r²SCAN run on Fe3MnSi4 in R3, no. 146 finished: calculated band gap = 0.00 eV
r²SCAN run on tetragonal dimolybdenum boride, (100) plane strained biaxially by -3% (remark: doubtful: the k-mesh, or the interpolation on it, may be too coarse) finished: density of states within about 0.2 eV of the Fermi level = 0.637 states/eV per atom
PET-MAD-S 1.6 (machine-learned potential) run on ClF5K3Rh in Cm, no. 8 finished: volume = 20.8 Å³ per atom
PET-OMat-S (machine-learned potential) run on BiLu2N in P4/nmm, no. 129, pressure: 4 GPa finished: volume = 21.1 Å³ per atom
PBEsol run on O4VW in I41md, no. 109, ε = +3% along [100], all other strain components zero finished: density of states within about 0.4 eV of the Fermi level = 0.411 states/eV per atom, energy relative to the unstrained cell = 12.93 meV/atom, uniaxial stress, positive in tension = 13.91 GPa
PBEsol run on Ba3O9W2 in R-3m, no. 166 finished: elastic constant C33 = 168.6 GPa, elastic constant C44 = 52.29 GPa, Poisson's ratio (Hill average) = 0.268, longitudinal speed of sound in a polycrystal = 4.967 km/s, transverse speed of sound in a polycrystal = 2.795 km/s, elastic Debye temperature = 385.1 K
r²SCAN run on Cu2HfSSe2 in C2/m, no. 12 finished: volume = 20.2 Å³ per atom
r²SCAN run on La2TaNbO8 in C2, +1.6% biaxial strain in the (100) plane, other dimensions held (remark: doubtful) finished: hole mass (harmonic mean over directions) = 1.796 m_e
r²SCAN run on Al4Cu2Ti in R-3m, no. 166, cell parameters taken from TiPt2Al4 finished: mean distance to the nearest neighbour = 2.556 Å, mean distance from the Cu site to its 11 nearest neighbours = 2.727 Å
GW (G₀W₀@PBEsol) run on InMg2N4Sb in Pmn21, no. 31 finished: calculated smallest direct gap = 2.022 eV
HSE06 run on Si3Sn2 in Imma, no. 74 finished: calculated smallest direct gap = 0.319 eV
MACE-MPA-0 (machine-learned potential) run on Cu4PtU in F-43m, no. 216 finished: volume = 14.7 Å³ per atom
r²SCAN run on Al3As3BSb in Amm2, no. 38, uniaxially strained by -2% along [001] finished: volume = 21.7 Å³ per atom
r²SCAN run on Rh8Cu in I4/mmm, at 8 GPa finished: change in volume = -2.803 %
PBEsol+SOC run on PrS2Tl in R-3m, no. 166 finished: largest spin moment on one atom = 1.845 μB, largest orbital moment on one atom, in size = 1.949 μB
PBEsol run on SnTe3Th in P21/m, no. 11 finished: energy of formation = -0.82 eV per atom
r²SCAN run on C6Cl4F8N2O6 in P-1, no. 2 (remark: doubtful: it includes the strain energy of another functional's geometry) finished: energy of formation = -0.83 eV per atom
LDA run on GdO3Ti in P63/mmc, no. 194 finished: net moment = 1.36 μB per atom [observed: GdO3Ti (Pnma): saturation moment per atom = 1.2 μB (single crystal, magnetometry)]
r²SCAN run on Cl2GeSeSr4 in P2/m, no. 10 finished: energy of formation = -1.85 eV per atom
r²SCAN+rVV10 run on PdNi4Cu4In3 in P3m1 finished: volume = 13.4 Å³ per atom
r²SCAN run on MgCu2O3 in Pmmn finished: volume = 9.9 Å³ per atom [observed: volume = 9.94 Å³/atom (diffraction)]
MACE-MPA-0 (machine-learned potential) run on La3TiAl2O9 in P-3m1, -3% biaxial strain in the (11-20) plane finished: volume = 11.0 Å³ per atom
r²SCAN+rVV10 run on Cd2SSe2Sn in P-3m1, no. 164 finished: density of states within about 0.2 eV of the Fermi level = 0.077 states/eV per atom
HSE06 run on Al2Ga3Ti3 in Pmmm, no. 47 finished: calculated band gap = 0.00 eV